{"formula": "LaBi₆SbS₁₂", "sg": "#11", "xc": "r2SCAN+rVV10", "volume [Å³ per atom]": 24.9}
{"formula": "Y5Rh2Pd13", "sg": "P4/mmm", "xc": "r2SCAN", "volume [Å³ per atom]": 17.1}
{"formula": "MnFe₄Ga", "sg": "#2", "xc": "r2SCAN", "volume [Å³ per atom]": 12.5}
{"formula": "ScCoGe", "sg": "P4/nmm", "xc": "r2SCAN", "volume [Å³ per atom]": 15.9}
{"formula": "Nb₆As₂S₇", "sg": "#189", "xc": "B3LYP", "volume [Å³ per atom]": 18.9}
{"formula": "FeOsIrGe", "sg": "#216", "xc": "r2SCAN", "volume [Å³ per atom]": 13.7}
{"formula": "Y₂HfS₅", "sg": "#55", "xc": "r2SCAN", "volume [Å³ per atom]": 20.9, "experiment": "Y2HfS5 (Pnma): volume = 19.96 Å³/atom (diffraction)"}
{"formula": "BaPbSb₂(PO₄)₄(P₂O₇)", "sg": "#143", "xc": "r2SCAN+rVV10", "volume [Å³ per atom]": 13.0}